Computed values

According to DFT (r2SCAN), a VO₂(110) slab [Cmcm] (4.7 Å film) has a maximum site-projected spin moment of 1.531 Bohr magnetons. As measured, DyOCl (P4/nmm) has an ordered moment of 10.1 μB (tetragonal PbFCl-type, for Dy, 3.5 K, powder neutron diffraction). At the PBE0 level, DyOCl [P4/nmm] shows a maximum site-projected spin moment of 4.926 Bohr magnetons.